Computed values

Compound & Space group & Method & Average volume per atom [Å3/atom] & experiment \\
\hline
orthorhombic Li2La2Ge3 & #63 & r²SCAN+rVV10 & 21.5 & volume 21.55 Å³/atom (200 K, diffraction) \\
rhombohedral CsGeSbCl6 & #160 & r²SCAN+rVV10 & 35.5 & - \\
tetragonal Ca3ZrN4 & #139 & r²SCAN+rVV10 & 14.1 & - \\
cubic PtInGa & #216 & r²SCAN+rVV10 & 19.5 & - \\
cubic CaCoH3 & #221 & PBEsol & 8.3 & - \\
orthorhombic silver chromate (Ag2CrO4) & #70 & r²SCAN+rVV10 & 13.4 & Ag2CrO4 (Pnma): volume 13.99 Å³/atom (diffraction) \\
rhombohedral cesium tantalate (CsTaO3) & #148 & r2SCAN & 18.1 & - \\
CsInSiO4 & Pna21 & r²SCAN+rVV10 & 18.1 & - \\
SrCrTe2 & Cmcm & r²SCAN+rVV10 & 31.8 & - \\
Hg9O & R-3m & r²SCAN+rVV10 & 23.7 & - \\
cubic strontium hydride (SrH2) & #225 & HSE06 & 16.8 & SrH2 (Pnma): volume 14.93 Å³/atom (293 K, diffraction) \\
monoclinic Cs4ZnGe3Cl12 & #8 & r²SCAN+rVV10 & 30.0 & - \\
Pb2SnF6 & Aem2 & r²SCAN+rVV10 & 16.4 & - \\
monoclinic (NO2)PF6 & #12 & optB86b-vdW & 12.2 & - \\
cubic Li2AuSb & #216 & r2SCAN & 17.6 & volume 16.71 Å³/atom (diffraction) \\
monoclinic Te3O8 & #5 & r²SCAN+rVV10 & 13.1 & - \\
TlInI2 & R-3m & HSE06+D3 & 40.5 & - \\
rhombohedral silver bismuth sulfide (AgBiS2) & #166 & HSE06 & 22.4 & AgBiS2 (P-3m1): volume 22.79 Å³/atom (diffraction) \\
trigonal Li4MoB4 & #164 & r2SCAN & 12.6 & - \\
tetragonal HfCo2Si2 & #139 & r2SCAN & 13.1 & - \\
monoclinic RbIClF & #11 & r²SCAN+rVV10 & 30.3 & - \\
cubic PrCu2Ga & #225 & r2SCAN & 17.9 & - \\
hexagonal Y2Zn3Si & #191 & r²SCAN+rVV10 & 19.5 & - \\
Nb3As2Se5 & I4mm & HSE06 & 18.8 & - \\
hexagonal CaIn2N2 & #194 & r2SCAN & 16.3 & - \\
tetragonal CaOsSi & #129 & r2SCAN & 20.2 & - \\
trigonal Mn2SnS3 & #164 & r²SCAN+rVV10 & 19.4 & - \\
tetragonal Na23Ba6B30 & #99 & r2SCAN & 22.3 & - \\
rhombohedral InGeTe3 & #148 & HSE06+D3 & 29.5 & - \\
rhombohedral BiMg2InO6 & #146 & HSE06 & 11.7 & - \\
hexagonal SrAuSb & #194 & r2SCAN & 28.3 & volume 27.40 Å³/atom (diffraction) \\
Li2NiH5 & P4/mmm & r2SCAN & 8.0 & - \\